DFT results

Crystal & Space group & Theory & Remark & Magnetization M [Bohr magnetons per atom] & measured \\
\hline
MnCaTe$_{2}$ & R$\bar{3}$m & r²SCAN & - & 0.00 & - \\
K2GeH6 & Fm-3m & r2SCAN+rVV10 & - & 0.00 & - \\
Sr2RhC2 & P-3m1 & r²SCAN & - & 0.00 & - \\
HoRh₆Ge₄ & P6̄m2 & r²SCAN & 4f moments left out & 0.00 & saturation moment per atom 0.9182 μB (in a saturating field, 0.4 K, magnetisation along the easy c axis) \\